PBEsol predicts that tetragonal CoFe$_6$Ni$_2$Pd [P4mm] (under uniaxial strain of -1.5% in the [100] direction) has an atomic volume of 11 Å³ per atom. PET-MAD-S 1.6 (machine-learned potential) predicts that monoclinic GaIn$_3$N$_6$Sc$_2$ [Cm] (+1.2% (001) biaxial strain) has an atomic volume of 12 Å³ per atom. PET-OMat-S (machine-learned potential) gives orthorhombic CoNbRhRu [Pmmm] (+4.5% (001) biaxial strain) an atomic volume of 15 Å³ per atom. EAM (force field) predicts that cubic CuPt$_7$ [Fm$\bar{3}$m] (under uniaxial strain of +0.5% in the [110] direction) has an atomic volume of 14 Å³ per atom. In the lab, unstrained CuPt7 (Fm-3m) shows a volume of 14.77 Å³/atom (diffraction). vdW-DF-cx gives orthorhombic Au$_2$N$_3$PRb$_2$Zr$_2$ [Fmm2] an atomic volume of 25 Å³ per atom. PBEsol gives bcc Au an atomic volume of 17 Å³ per atom. Experiment gives Au (Fm-3m) a volume of 16.88 Å³/atom (293 K, diffraction). PET-OMat-S (machine-learned potential) predicts that monoclinic AuCu$_5$Sn$_6$ [C2/m] has an atomic volume of 20 Å³ per atom. MACE-MPA-0 (machine-learned potential) predicts that rhombohedral MoS$_8$Sn$_3$ [R$\bar{3}$m] (-2.4% (11$\bar{2}$0) biaxial strain) has an atomic volume of 23 Å³ per atom. r²SCAN predicts that triclinic Ca$_4$HfN$_4$ [P$\bar{1}$] (+2% (100) biaxial strain) has an atomic volume of 17 Å³ per atom. GFN1-xTB (tight binding) gives cubic N$_8$SiTi$_5$ [F$\bar{4}$3m] (-2% (001) biaxial strain) an atomic volume of 9 Å³ per atom. r²SCAN gives monoclinic Ge$_2$O$_6$Sn [C2] (-1.2% (001) biaxial strain) an atomic volume of 14 Å³ per atom. PBEsol predicts that hexagonal AlC$_4$SiW$_6$ [P$\bar{6}$m2] (under uniaxial strain of -1% in the [1$\bar{1}$00] direction) has an atomic volume of 12 Å³ per atom.